LAK gives CeIn3 (Pm-3m) (remark: in its own antiferromagnetic order) a net magnetization of 0.0 Bohr magnetons per atom.
As measured, HfSi (Pnma) has a formation enthalpy of -34 kcal/mol (298 K, listed as formation energy). r²SCAN+rVV10 gives FeB-type HfSi (Pnma) a heat of formation of -0.9 eV/atom.
Experimentally, Ti2O3 (R-3c) has a formation enthalpy of -1520.9 kJ/mol, or -3.1526 eV/atom (β, 298 K). hybrid DFT (HSE06) gives tistarite (Ti2O3) a heat of formation of -3.1 eV/atom.
Experiment gives CsMnBr3 (P63/mmc) a = 7.609 Å (CsNiCl3 type). optB86b-vdW predicts that CsMnBr3 (P6_3/mmc) has a lattice parameter along the a axis of 7.559 angstrom and a length of lattice vector c of 6.354 angstrom.
In the lab, Rh2S3 (Pbcn) shows a = 8.462, b = 5.985, c = 6.138 Å (diffraction, on the paper's own axes). vdW-DF2 predicts that bowieite (Rh2S3) has a lattice parameter along the a axis of 8.849 angstrom, a cell length b of 6.229 angstrom and a length of lattice vector c of 6.402 angstrom.
r²SCANh gives L12 TaRh3 (Pm-3m) a net magnetization of 0.0 Bohr magnetons per atom.
In the lab, ZrMo2 (Fd-3m) shows a volume of 17.92 Å³/atom (diffraction). rev-vdW-DF2 gives C15 ZrMo2 a volume per atom of 18 Å^3/atom.
SCAN gives cubic Ag2WO4 a volume per atom of 14 Å^3/atom.
Experimentally, YN (Fm-3m) has a = 4.877 Å (NaCl type, 296 K). r²SCAN0 gives rock-salt YN (Fm-3m) a lattice parameter along the a axis of 4.882 angstrom.
vdW-DF-cx gives orthorhombic perovskite NaOsO3 a C33 of 255 GPa, a C44 of 67.1 GPa and a C66 of 72.9 GPa.
In experiments on NdN (Fm-3m), a = 5.14 Å (NaCl type). revPBE+D3 gives NdN (Fm-3m) a lattice parameter along the a axis of 5.123 angstrom.
DFT (r2SCAN) gives Na2MnGe2Se6 (I4/mcm) a site-resolved spin magnetic moment of Mn of 4.31 μB.
In experiments on In6S7 (P21/m), the band gap is 0.93 eV (optical band-edge spectroscopy). HSE06+D3 predicts that In6S7 (P2_1/m) has a calculated minimum direct band gap of 0.63 eV.
optB88-vdW gives B19 TiPd (Pmma) a net magnetization of 0.0 Bohr magnetons per atom.
r²SCAN, Reuss's bound, as under hydrostatic pressure predicts that alpha-quartz-type GaAsO4 (P3_121) has a bulk modulus B of 36 GPa.
Experimentally, RhSb3 (Im-3) has a bulk modulus of 95 GPa (skutterudite). optB88-vdW predicts that RhSb3 (Im-3) has a bulk modulus B of 88 GPa.
As measured, SbI3 (R-3) has a band gap of 2.2 eV. G0W0@r²SCAN predicts that rhombohedral SbI3 (R-3) (cell and ions relaxed in r2SCAN+rVV10) has a calculated minimum direct band gap of 3.00 eV.
MS2 predicts that MnB4 (P2_1/c) has a polycrystalline shear modulus G of 268 GPa, an aggregate Young's modulus of 610 GPa, a ν (polycrystalline) of 0.138, a C11 of 538 GPa, a C12 of 89.2 GPa and a C13 of 106 GPa.
In the lab, LaAlO3 (R-3c) shows a volume of 10.85 Å³/atom (diffraction). revPBE+D3 predicts that rhombohedral LaAlO3 has a volume per atom of 11 Å^3/atom.
DFT (LDA) predicts that barite (BaSO4) has a calculated minimum direct band gap of 6.45 eV.
When Ti4O7 (P-1) is measured, the volume is 10.57 Å³/atom (diffraction). optB88-vdW gives Ti4O7 (P-1) a volume per atom of 11 Å^3/atom.
As measured, GdAl2 (Fd-3m) has a saturation moment per atom of 2.37 μB. DFT (PBE) gives GdAl2 (Fd-3m) a net magnetization of 2.5 Bohr magnetons per atom.
As measured, GaS (P63/mmc) has a volume of 21.57 Å³/atom (diffraction). hybrid DFT (HSE06) gives β-GaS (P6_3/mmc) a volume per atom of 24 Å^3/atom.
When PdSe2 (Pbca) is measured, a = 5.77, b = 5.91, c = 7.73 Å (orthorhombic puckered pentagonal layered, single crystal, 300 K, Pbca setting, single-crystal X-ray diffraction, on the paper's own axes). DFT (r2SCAN) gives orthorhombic PdSe2 (Pbca) a lattice parameter along the a axis of 5.759 angstrom, a cell length b of 5.901 angstrom and a length of lattice vector c of 8.147 angstrom.
r²SCAN+U predicts that double perovskite Ba2NiWO6 (remark: in its own antiferromagnetic order) has a net magnetization of 0.0 Bohr magnetons per atom.
Experiment gives K4Nb2S11 (Pca21) a = 13.107, b = 7.471, c = 17.966 Å (293 K, diffraction, on the paper's own axes). PBE0 gives K4Nb2S11 (Pca2_1) a lattice parameter along the a axis of 13.411 angstrom, a cell length b of 7.534 angstrom and a length of lattice vector c of 18.294 angstrom.
PBE0 predicts that ThOTe (P4/nmm) (remark: it relaxed far from the starting structure) has a heat of formation of -2.9 eV/atom.
QSGW with the vertex gives pyrochlore Sn2Ta2O7 (geometry optimized with r2SCAN) a calculated band gap Eg of 3.0 eV.
HSEsol predicts that W5B21 (P6_3/m) has a heat of formation of -0.2 eV/atom.
In experiments on LaMg (Pm-3m), a = 3.98 Å (B2). r²SCAN+D4 predicts that B2 LaMg has a lattice parameter along the a axis of 3.966 angstrom.
Experimentally, LaNi12B6 (Cmc21) has a volume of 10.37 Å³/atom (diffraction). optB88-vdW predicts that LaNi12B6 (Cmc21) has a volume per atom of 10 Å^3/atom.
As measured, MnS (F-43m) has a formation enthalpy of -47.6 kcal/mol, or -1.03 eV/atom (β, sphalerite, 298 K). SCAN gives β-MnS (F-43m) a heat of formation of -1.1 eV/atom.